rhodochrosite (manganese carbonate) by PBEsol (remark: doubtful) → m$_{h}$* (harmonic average over directions) 3.152 mₑ
Cd$_{7}$S$_{4}$Se$_{3}$ [R3m] by PBEsol → ΔH$_{f}$ -0.59 eV/atom
Al$_{2}$LiNaS$_{4}$ [C222$_{1}$] by optB88-vdW → volume 22.2 Å³/atom
HfTaSi2 [Pmmm] by PBEsol → average DOS within approximately ±0.2 eV of the Fermi level 0.500 states/eV per atom, mean Fermi velocity ⟨v$_{F}$⟩ 5.958 10⁵ m/s
CaCu5-type Co$_{5}$La, +1.6% (11$\bar{2}$0) biaxial strain by PBEsol → strain perpendicular to the (11$\bar{2}$0) plane -2.063 %
wurtzite indium arsenide by PET-OMat-S+D3(BJ) (machine-learned potential) (remark: without LO-TO splitting) → top zone-centre optical mode 209 cm-1; vs observed: InAs (P63mc): highest zone-centre phonon = 217.2 cm⁻¹ (nanostructure, 78 K, Raman scattering)
GaIn$_{2}$As$_{3}$ [P6$_{3}$mc], -1% (0001) biaxial strain by PBEsol+D3(BJ) → volume 25.2 Å³/atom
27R-silicon carbide, +2% [1$\bar{1}$00] uniaxial strain, lateral dimensions fixed by PBEsol → computed minimum vertical band gap 3.016 eV; vs observed: unstrained SiC (cubic, F-43m): smallest direct gap = 6.0 eV (300 K)
YAgV2O6 [Pmn21] by PBE+U → ΔH$_{f}$ -2.48 eV/atom
MnP-type platinum silicide by MS2 → average DOS within approximately ±0.2 eV of the Fermi level 0.228 states/eV per atom
NiPtZr$_{2}$Ge$_{2}$ [P$\bar{4}$m2], in the unit cell of Ti$_{2}$PtNiGe$_{2}$ by r2SCAN → computed band gap E$_{g}$ 0.53 eV
SnBaO$_{2}$ [P4mm] by LDA (remark: doubtful) → m$_{h}$* (harmonic average over directions) 0.767 mₑ
Ga$_{2}$TeSe [P$\bar{6}$m2], -2.4% strain applied along the [11$\bar{2}$0] axis by SevenNet-0+D3(BJ) (machine-learned potential) → strain energy per atom 2.407 meV atom⁻¹, tension-positive uniaxial stress -1.200 GPa
MgCaAsBr [Pmm2] by GW (G0W0@PBE) → computed band gap E$_{g}$ 1.98 eV
indium oxide [Fdd2] by PBE (remark: doubtful) → volume 12.8 Å³/atom; vs observed: In2O3 (R-3c): volume = 12.61 Å³/atom (diffraction)
CuCoMo$_{2}$ [Pmm2], pressure: 8 GPa by PBEsol → density of states at the Fermi level 0.882 states/eV per atom, mean Fermi velocity ⟨v$_{F}$⟩ 3.158 10⁵ m/s
Hg$_{2}$SeTe [R3m], -1% strain applied along the [0001] axis by PBE → average lateral strain 0.286 %
FeBi$_{2}$VO$_{6}$ [C2/c] by PBE+U → a 9.619 angstrom, lattice constant b 5.721 angstrom, unit-cell edge length c 9.995 angstrom, ∠(a, c) of the conventional cell 108.7 °
bismuth oxide [Fd$\bar{3}$m] by GLLB-SC → m$_{h}$* (harmonic average over directions) 5.283 mₑ
Y$_{2}$NClI$_{2}$ [P$\bar{4}$m2] by SevenNet-l3i5 (machine-learned potential) → volume 26.2 Å³/atom
FeCuP [P$\bar{6}$2m], pressure: 4 GPa by vdW-DF → average DOS within approximately ±0.2 eV of the Fermi level 0.496 states/eV per atom, spin polarization near E$_{F}$ 10.33 %, maximum local spin moment 1.913 μ_B
NiIrPt$_{2}$Si$_{4}$ [Pm], +3% strain applied along the [001] axis by PET-MAD-S 1.6 (machine-learned potential) → strain energy per atom 7.599 meV atom⁻¹, tension-positive uniaxial stress 5.704 GPa
AlIn$_{2}$P$_{2}$As [P3m1], pressure: 1.5 GPa by HSE06@PBE → computed minimum vertical band gap 1.453 eV
As$_{4}$Se$_{3}$S$_{3}$, 2D form, +4% uniaxial strain along the shortest lattice vector, other dimensions fixed by GLLB-SC → computed minimum vertical band gap 3.484 eV
hafnium disulfide, 2D form by HSE06@PBE → computed minimum vertical band gap 3.186 eV
h-boron nitride [P6$_{3}$/mmc] by rev-vdW-DF2 → volume 9.0 Å³/atom; vs observed: volume = 9.04 Å³/atom (diffraction)
GaAl2Sb3 [P3m1], +2.4% uniaxial strain along [0001], other dimensions held by PET-OMAD-S (machine-learned potential) → lowest optical phonon frequency at Γ (imaginary shown as negative) 44.99 cm-1
TaZrSi$_{2}$ [Pmmm] by PBEsol → volume 16.4 Å³/atom
cubic lanthanum aluminate [Pm$\bar{3}$m], +1% (001) biaxial strain by HSE06 → computed band gap E$_{g}$ 4.64 eV; vs observed: unstrained LaAlO3 (perovskite, R-3c): band gap = 5.6 eV
ScAlN2O8 [C2] by PBE → ΔH$_{f}$ -1.12 eV/atom
rutile-type tungsten dioxide by LDA → average DOS within approximately ±0.2 eV of the Fermi level 0.266 states/eV per atom
Fe3In [Pm-3m], on the lattice of Pt3In by PBE → lowest optical phonon frequency at Γ (imaginary shown as negative) 68.49 cm-1